First-principles data

TiS (titanium(II) sulfide) (space group P63/mmc, No. 194), (10-10) surface plane, t_film = 11.3 Å by DFT (PBE) -> average nearest-neighbor distance 2.421 Å, film thickness measured between the outermost atomic centers 10.47 Å, minimum interatomic distance 2.342 Å
ZrTe2 (zirconium ditelluride) (space group P-3m1, No. 164), two-dimensional structure, 2-layer slab by rSCAN -> calculated E_gap 0.0 eV
rock-salt titanium monocarbide, B incorporated on the C sublattice (B_C), on 1 of 27 sublattice sites by SevenNet-0 (machine-learned potential) -> substitutional energy 0.9 eV
γ-indium monoselenide, two-dimensional structure, 3-layer slab by PBE+D3(BJ) -> CBM depth below vacuum 4.7 eV; vs experiment: InSe (layered, R3m): electron affinity = 4.45 eV (few layers)